DFT results

In the lab, Ga2Te5 (I4/m) shows a smallest direct gap of 1.36 eV (film, optical absorption corrected for scattering). Within vdW-DF3-opt1, Ga2Te5 (I4/m) is found to have a calculated band gap of 0.91 eV.
YAgS2 (C2) (on the lattice of ScAgS2) was studied in r²SCAN, where its calculated band gap equals 1.17 eV.
Hg3MgS2Te2 (Amm2) was studied in HISS, where its calculated band gap equals 0.86 eV.
La2W4Pb3SiC2 (I4mm) was studied in LAK, where its calculated band gap equals 0.00 eV.
Within r2SCAN+D3(BJ), NaO2Cl (C2/c) is found to have a calculated band gap of 2.91 eV.
Measurements on unstrained ZnS (4H, P63mc) find a band gap of 3.85 eV. 4H-ZnS (P63mc) (+2% uniaxial strain along [11-20], other dimensions held) was studied in HSE06, where its calculated band gap equals 3.32 eV.
Within HSE06, TaTi2Si3 (Pmmm) is found to have a calculated band gap of 0.00 eV.
Within PBEsol, Ta2Ni4AlGe5 (I4/mmm) is found to have a calculated band gap of 0.00 eV.